DFT results

At the r2SCAN level, Rh<sub>2</sub>FeZr<sub>3</sub> (P4/mmm) shows a lowest zone-center optical phonon frequency (negative if imaginary) of 69.88 1/cm. At the HSE06 level, Cd<sub>2</sub>ZnPbSe<sub>2</sub>Te<sub>2</sub> (Cm) shows a hole eff. mass (directional harmonic avg.) of 0.490 mₑ and a mixing energy relative to PbCd<sub>3</sub>Se<sub>2</sub>Te<sub>2</sub> and PbZn<sub>3</sub>Se<sub>2</sub>Te<sub>2</sub> in the Cm structure of -6.640 meV atom⁻¹. According to PBEsol, Au<sub>3</sub>Na<sub>2</sub>KP<sub>2</sub> (R-3m) (remark: doubtful: the gap is so narrow that the bands may be inverted) has an electron effective mass of 0.22 mₑ. According to r2SCAN, wurtzite indium arsenide (-3% isotropic strain within the (0001) plane) has a strain component in the direction normal to (0001) of 1.641 %. In the lab, CdP4 (P21/c) shows a volume of 20.67 Å³/atom (diffraction). According to r2SCAN, cadmium tetraphosphide (P2<sub>1</sub>/c) has an atomic volume of 20.7 A^3/atom. According to LDA, SnRh<sub>6</sub>Mo (P4/mmm) (in the MoRh<sub>6</sub>Ga lattice) has a theoretical E<sub>gap</sub> of 0.00 eV. According to PET-OMat-S (machine-learned potential), ordered Mg<sub>0.6</sub>Hg<sub>0.4</sub>Se<sub>0.6</sub>Te<sub>0.4</sub> (Cm) has a heat of formation of -0.73 eV atom⁻¹. At the r2SCAN+D3(BJ) level, O1-NiO2 (P-3m1) (+3% shear strain between [11-20] and [0001]) shows a lowest zone-center optical phonon frequency (negative if imaginary) of 531.7 1/cm. According to r2SCAN, CrTiSi3C5 (P3m1) has a magnetic moment per atom of 0.20 μB/atom. As measured, Cd0.5Ca0.5O (alloy, Fm-3m) has an optical gap of 2.83 eV. At the LDA level, CdCaO<sub>2</sub> (R-3m) shows a theoretical E<sub>gap</sub> of 1.81 eV. At the HSE06 level, AcNaSeTe (R3m) shows a theoretical E<sub>gap</sub> of 2.68 eV. According to PET-MAD-S 1.6 (machine-learned potential), In<sub>3</sub>Pd<sub>3</sub>Pt<sub>3</sub>Sc<sub>2</sub>Zr (Imm2) ((100)-plane biaxial strain: +2%, cell clamped out of plane) (remark: without LO-TO splitting) has a highest-frequency Γ mode without LO–TO splitting of 198 1/cm. At the r2SCAN level, Ru<sub>2</sub>SrAs<sub>2</sub> (I4/mmm) shows a D(E) averaged from about 0.2 eV below to about 0.2 eV above E<sub>F</sub> of 0.333 states/eV per atom, a direction-averaged Drude plasma frequency of 3.449 eV, an intraband plasma energy for polarisation parallel to the basal plane of 3.513 eV, a Drude plasma frequency for light polarized along c of 3.316 eV, a product of resistivity and electron mean free path, averaged over directions of 23.03 10⁻¹⁶ Ω m² and a ρλ figure of merit for basal-plane transport of 22.76 10⁻¹⁶ Ω m². According to r2SCAN, TeSe<sub>3</sub>O<sub>12</sub> (P2) has a ρ<sub>calc</sub> of 5.235 g cm⁻³, an avg. NN distance r<sub>NN</sub> of 1.804 angstrom, a lattice parameter along the a axis of 4.605 angstrom, a lattice parameter b of 7.968 angstrom, a lattice constant c of 4.812 angstrom and a ∠(a, c) of the conventional cell of 91.31 degrees. At the PET-OMat-S (machine-learned potential) level, Al<sub>2</sub>GaP<sub>2</sub>Sb (I-4m2) shows a bulk elastic modulus of 66 GPa. According to MACE-MPA-0 (machine-learned potential), SnSc<sub>2</sub>Sb (R-3m) (remark: without LO-TO splitting) has a highest-frequency Γ mode without LO–TO splitting of 205 1/cm. According to BLYP, GeMoO4 (I41md) (remark: doubtful: it includes the strain energy of another functional's geometry) has a heat of formation of -1.61 eV atom⁻¹. At the HSE06+D3(BJ) level, diindium pentatelluride (C2/m) (+2.25% strain along [010], no Poisson relaxation) (remark: without LO-TO splitting) shows a highest-frequency Γ mode without LO–TO splitting of 209 1/cm. At the MS0 level, GaAl2N2P (Cm) (+2.4% biaxial strain in the (100) plane, other dimensions held) shows a total energy per atom referenced to zero strain of 15.55 meV atom⁻¹ and a mean in-plane stress σ<sub>∥</sub> (positive = tensile) of 7.598 GPa. At the MS2 level, Al<sub>3</sub>Nb<sub>2</sub> (Fdd2) shows a D(E) averaged from about 0.2 eV below to about 0.2 eV above E<sub>F</sub> of 0.577 states/eV per atom. According to PET-OMAD-S (machine-learned potential), AlBAs<sub>2</sub> (P-4m2) has an atomic volume of 17.9 A^3/atom. At the r2SCAN level, InAg<sub>2</sub>BS<sub>4</sub> (I-4) (+1% isotropic strain within the (001) plane) shows an atomic volume of 20.3 A^3/atom. At the HSE06 level, ordered Cd<sub>0.4</sub>Hg<sub>0.4</sub>Zn<sub>0.2</sub>S (I-4m2) shows a theoretical E<sub>gap</sub> of 1.48 eV. In experiments on unstrained BaTiO3 (P4mm), the electronic permittivity is 5.4. In experiments on unstrained BaTiO3 (perovskite, P4mm), the refractive index is 2.4. According to r2SCAN, tetragonal BaTiO3 (P4mm) (-0.8% biaxial strain in the (110) plane) has a lowest zone-center optical phonon frequency (negative if imaginary) of -122.1 1/cm, an average electronic part of the relative permittivity of 5.527 and a mean long-wavelength refractive index of 2.351. At the HSE06 level, NbCu2 (Immm) shows an atomic volume of 13.8 A^3/atom. According to LAK, ordered Hf<sub>1.5</sub>Zr<sub>0.25</sub>Ti<sub>0.25</sub>Rh (I4mm) (remark: doubtful: it includes the strain energy of another functional's geometry) has a mixing energy relative to Hf<sub>3</sub>ZrRh<sub>2</sub> and Hf<sub>3</sub>TiRh<sub>2</sub> in the P4mm structure of 6.963 meV atom⁻¹. At the r2SCAN+rVV10 level, trigonal Ge6SSeTe4 (P3m1) (-3% (0001) biaxial strain) shows a total energy per atom referenced to zero strain of 14.46 meV atom⁻¹ and a mean in-plane stress σ<sub>∥</sub> (positive = tensile) of -2.855 GPa. According to r2SCAN, MoNb<sub>2</sub>CN<sub>2</sub> (Amm2) has an atomic volume of 10.8 A^3/atom. According to r2SCAN, BeZn3S3Te (P3m1) has a ρ<sub>calc</sub> of 4.358 g cm⁻³, an avg. NN distance r<sub>NN</sub> of 2.293 angstrom, a lattice parameter along the a axis of 3.853 angstrom, a lattice constant c of 12.71 angstrom and a mean Be-site bond distance (CN = 4) of 2.255 angstrom. According to r2SCAN+rVV10, BeTe (P-3m1) has an atomic volume of 23.7 A^3/atom. At the mBEEF level, CuCo<sub>2</sub>Mg<sub>3</sub> (Cmmm) shows an atomic volume of 13.8 A^3/atom. According to HSE06, L21 AlFe<sub>2</sub>Nb (+2% isotropic strain within the (110) plane) has a ρ<sub>calc</sub> of 7.477 g cm⁻³, an avg. NN distance r<sub>NN</sub> of 2.531 angstrom, a d<sub>min</sub>(Nb–first shell) of 2.532 angstrom, a distance from niobium to the furthest atom in its first coordination sphere of 2.581 angstrom and a strain component in the direction normal to (110) of -1.035 %.